Calculated properties

AuPbSb [#216], on the lattice of AuSnSb | optB88-vdW | DOS near EF (about ±0.2 eV): 0.302 states/eV per atom | mean magnitude of the group velocity on the Fermi surface: 7.074 10⁵ m/s
ScNb4Fe5 [#123] | optB88-vdW+SOC | DOS near EF (about ±0.2 eV): 0.832 states/eV per atom | maximum site-projected spin moment: 1.152 μ_B | largest single-atom μ_orb (magnitude): 0.027 μ_B
Ga2Al2NP3 [P3m1] | r2SCAN | K0: 102 GPa
CdBe4S3Te2 [#44] | M06-SX | theoretical minimum direct energy gap: 2.203 eV
CuAg4Zn4 [#139] | MACE-MPA-0 (machine-learned potential) | mean atomic volume: 15.7 Å³/atom
Ti3GaC [Pm-3m] | HSE06 | Poisson's ratio (Voigt–Reuss–Hill average): 0.232 | polycrystalline longitudinal elastic wave velocity vl: 7.799 km s⁻¹ | polycrystalline transverse sound velocity: 4.606 km s⁻¹ | θD from the mean sound velocity: 629.3 K
Be2Zn2STe3 [R3m], +2.25% shear strain between [11-20] and [0001] | revM11 | theoretical energy gap: 6.83 eV
C16H6S6 [#15], at 1.5 GPa | r²SCAN+D4 | electron band mass: 2.44 m0
GaSb5 [#15], at 6 GPa | TASK | DOS near EF (about ±0.4 eV): 0.401 states/eV per atom
MgZnSn2O6 [R3] | PBEsol | E_f: -1.92 eV per atom
Ta2Sn3S2Se8 [#156] | rev-vdW-DF2 | DOS near EF (about ±0.4 eV): 0.308 states/eV per atom
TiSn3S6Se2 [#5], -0.8% biaxial strain in the (100) plane | r2SCAN | mean atomic volume: 23.6 Å³/atom
LaRuOsSi2 [#119] | PET-OMat-S (machine-learned potential) | elastic constant C44: 74.45 GPa | Poisson's ratio (Voigt–Reuss–Hill average): 0.253 | polycrystalline longitudinal elastic wave velocity vl: 5.000 km s⁻¹ | polycrystalline transverse sound velocity: 2.876 km s⁻¹ | θD from the mean sound velocity: 362.7 K
Y2Pt4In3 [#164], on the lattice of Y2Co4In3 | r²SCAN-L | DOS near EF (about ±0.2 eV): 0.398 states/eV per atom
Re4Fe2PdNi3 [P4mm] | PBEsol | net spin moment: 0.41 μ_B/atom
CH6F6N3As [#166] | r²SCAN+D4 | theoretical energy gap: 4.09 eV
CdHgSTe [#156], +1% biaxial strain in the (11-20) plane | Stillinger-Weber (force field) (remark: without LO-TO splitting) | top zone-centre optical mode: 345 cm-1
Pt7Si [#225] | r2SCAN | mean atomic volume: 15.0 Å³/atom
silver(I) metaphosphate (AgPO3) [#148], on the lattice of AgVO3 | PBEsol (remark: doubtful: the gap is so narrow that the bands may be inverted) | electron band mass: 0.22 m0
CuNbO3 [#14], -2% biaxial strain in the (001) plane | MACE-MPA-0+D3(BJ) (machine-learned potential) | mean atomic volume: 11.2 Å³/atom; vs lab value: unstrained CuNbO3 (C2/m): volume = 13.54 Å³/atom (diffraction)
C3HClS3 [#14] | rVV10 | electron band mass: 2.52 m0
ErPdO2 [#166] | PBEsol (remark: doubtful) | DOS near EF (about ±0.2 eV): 1.655 states/eV per atom | mean magnitude of the group velocity on the Fermi surface: 0.849 10⁵ m/s | electron spin polarization in an energy window around EF: -86.13 %
LiTaRuSi [#216] | r²SCAN0 | mean atomic volume: 13.3 Å³/atom
Y3PtCd2 [#164] | SevenNet-0 (machine-learned potential) | E_f: -0.63 eV per atom